First-principles data

Calculations on rhombohedral CsIrF$_6$ (R$\bar{3}$m) (uniaxial strain ε = -0.75% along [0001]) with MN15-L yield a maximum site-projected spin moment of 1.489 Bohr magnetons.
In the lab, unstrained AgAlSe2 (I-42d) shows a volume of 23.83 Å³/atom (diffraction). Calculations on chalcopyrite AgAlSe2 (I-42d) (+0.5% uniaxial strain along [001]) with DFT-r2SCAN yield an average volume per atom of 24.6 Å³/atom.
With DFT-r2SCAN, we obtain for β-Cr2N (P-31m) (-2.4% uniaxial strain along [0001]) a ⟨ε$_⊥$⟩ of 0.921 %.
With CHGNet 0.3.0 (machine-learned potential), we obtain for rhombohedral Lu$_3$AlO$_6$ (R3) (at p = 9 GPa) an average volume per atom of 11.5 Å³/atom.
In experiments on unstrained Mg2PN3 (Cmc21), the volume is 10.87 Å³/atom (diffraction). With DFT-HSE06, we obtain for wurtzite-derived Mg$_2$PN$_3$ (uniaxial strain ε = +1.5% along [001]) an average volume per atom of 10.8 Å³/atom.
Calculations on Ge3Pb8C (P3m1) with DFT-r2SCAN yield an E$_{form}$ of 0.47 eV atom⁻¹.
With PET-MAD-S 1.6 (machine-learned potential), we obtain for Fr2AgBr6 (Fm-3m) a shear modulus (VRH average) of 1.10 GPa, a VRH-averaged elastic modulus E of 3.23 GPa, an elastic tensor component C$_{11}$ of 21.42 GPa, an elastic tensor component C$_{12}$ of 20.57 GPa, an elastic tensor component C$_{44}$ of 2.02 GPa and a Hill-averaged Poisson ratio of 0.474.
With DFT-PBEsol, we obtain for orthorhombic TlNaBi$_2$Ti$_4$O$_{12}$ (Amm2) (remark: doubtful) an effective mass of electrons of 0.48 m_e.